Computed values

Compound; Symmetry; System; Method; Remark; IP [eV]; expt.
orthorhombic SnSe; Pnma; 2D slab, 1 layer; rev-vdW-DF2; -; 4.49; SnSe (orthorhombic (GeS-type, Pnma)): ionisation energy 4.92 eV ((100) face, XPS secondary cut-off)
potassium iridium oxide K4IrO4; I4/m; (100) slab, 7.8 Å film; PW91; -; 1.26; -
potassium sodium telluride KNaTe; Pnma; (001) slab, 14.1 Å film; BLYP; -; 2.95; -
Janus PtSSe; P3m1; sheet, 1 layer; MS2; doubtful; 6.54; -
scandium cobalt telluride ScCoTe; F-43m; (110) slab, 8.4 Å film; PBEsol; -; 3.63; -
gallium aluminum nitride GaAlN2; Cm; (010) slab, 7.9 Å film; PBE; -; 5.71; -
tin zinc selenide SnZnSe2; R3m; 2D slab, 2 layers; LDA; doubtful; 6.37; -
Mo2S3Se; -; 2D slab; r2SCAN; doubtful; 6.14; -
hafnium oxide HfO2; P4_2/nmc; (100) slab, 3.6 Å film; HSE06@PBE; -; 7.34; -
hafnium zirconium oxide HfZrO4; Cmmm; (100) slab, 10.2 Å film; PBE; -; 7.06; -
hexagonal CdTe; -; (11-20) slab, 6.9 Å film; PBE0@PBE; -; 6.30; CdTe (F-43m): ionisation energy 5.7 eV
Sr-Zr-Bi compound SrZrBi2; R-3m; (11-20) slab, 8.6 Å film; PBEsol; -; 3.72; -